Calculated properties

## Al1 In2 N1 P2 (P3m1, #156)
PET-MAD-S 1.6 (machine-learned potential) results
remark: doubtful: the cell is unstable against strain in DFT
stiffness matrix element C11: 53.65 GPa
stiffness matrix element C12: 123.3 GPa
stiffness matrix element C13: 55.87 GPa
stiffness matrix element C33: 192.9 GPa
stiffness matrix element C44: 28.92 GPa

## Ge2 N4 Sn1 (R3m, #160)
PBEsol results
remark: doubtful
ε∞ (isotropic average): 7.670
directionally averaged lattice thermal conductivity κL at 300 K: 22.67 W/m·K
κL (⊥ c, 300 K): 21.64 W/m·K
κph ∥ c at 300 K: 24.74 W/m·K
isotopically pure lattice thermal conductivity κ_pure at 300 K, averaged over x, y and z: 23.55 W/m·K
zero-frequency electronic refractive index (directional average): 2.769

## Mo4 W1 (R-3m, #166)
HSE06 results
lowest zone-centre optic mode frequency (negative when imaginary): 184.8 1/cm

## As1 B6 N5 (Pmm2, #25)
r2SCAN results
crystal density: 4.136 g/cm³
mean nearest-neighbor separation: 1.613 Å
lattice parameter a: 2.695 Å
b-axis length: 8.226 Å
lattice parameter c: 3.800 Å
mean bond length between the As site and its 4 nearest neighbours: 1.917 Å

## Ga1 La1 Pd1 Zn1 (R3m, #160)
HISS results
computed bandgap energy: 0.00 eV

## Pb4 Se3 Sn1 Te2 (R3m, #160)
TM results
remark: doubtful: it includes the strain energy of another functional's geometry
E_form: -0.46 eV atom⁻¹

## As3 Ga2 In2 Sb1 (Amm2, #38)
PET-MAD-S 1.6 (machine-learned potential) results
bulk modulus B: 54 GPa

## La1 Mg1 N1 O1 (Pmc21, #26)
PBEsol results
E_form: -1.94 eV atom⁻¹

## orthorhombic perovskite yttrium indium oxide, (001) plane strained biaxially by +1.5%
r2SCAN results
cell volume per atom: 13.1 Å³ per atom
lab value: unstrained YInO3 (P63cm): volume 13.86 Å³/atom (diffraction)

## O1 Y2 (Fddd, #70)
HSE12 results
DOS within ~0.4 eV of EF: 0.370 states/eV per atom

## Au1 Ba4 Cu3 (P-6m2, #187)
HSE06 results
bulk modulus B: 17 GPa

## Pb5 Se6 Zn1 (C2/m, #12)
PBEsol results
E_form: -0.49 eV atom⁻¹

## Ba1 Cu2 Ge2 Lu1 (P-3m1, #164)
r2SCAN results
300 K lattice-scattering resistivity in the basal plane: 40.42 μΩ·cm
phonon-induced electrical resistivity in the c direction at 300 K: 118.1 μΩ·cm
electron-phonon interaction constant lambda: 0.701
electron mean free path λ (300 K): 7.634 nm

## Ir1 Rh5 W2 (Amm2, #38)
PBEsol results
bulk modulus B: 332 GPa

## Al3 As1 Ga1 N3 (Cm, #8), under an applied pressure of 6 GPa
SevenNet-0 (machine-learned potential) results
lowest zone-centre optic mode frequency (negative when imaginary): 89.11 1/cm

## half-Heusler NbRhSn
revM06 results
computed min. direct gap: 3.066 eV

## Mg1 O4 (P2/m, #10)
r2SCAN+D3(BJ) results
cell volume per atom: 11.6 Å³ per atom

## Hf6 Ni1 Pt1 (Pm-3, #200)
LAK results
remark: doubtful: it includes the strain energy of another functional's geometry
E_form: -0.20 eV atom⁻¹

## C1 Ga1 O1 Sc1 (R-3m, #166)
SevenNet-l3i5+D3(BJ) (machine-learned potential) results
remark: without LO-TO splitting
top zone-centre optical mode: 625 1/cm

## Bi2 Ca2 S1 Sr2 (I4/mmm, #139)
HSE06 results
computed min. direct gap: 1.191 eV

## Rb2SeCl6 (Fm-3m)
r2SCAN results
cell volume per atom: 28.2 Å³ per atom
lab value: volume 27.59 Å³/atom (diffraction)

## BaV2P2 (I4/mmm)
r2SCAN results
bulk resistivity at room temperature: 47.6 μΩ·cm

## Cl3 Na1 V1 (P63/mmc, #194)
PBEsol results
remark: not the ground state; doubtful: it relaxed to a cell whose proportions differ from the given one's by over 8%
computed bandgap energy: 0.00 eV

## Au1 Ti3 (Cmcm, #63)
r2SCAN results
crystal density: 8.396 g/cm³
mean nearest-neighbor separation: 2.659 Å
lattice parameter a: 6.209 Å
b-axis length: 9.482 Å
lattice parameter c: 4.577 Å
mean bond length between the Au site and its 8 nearest neighbours: 2.795 Å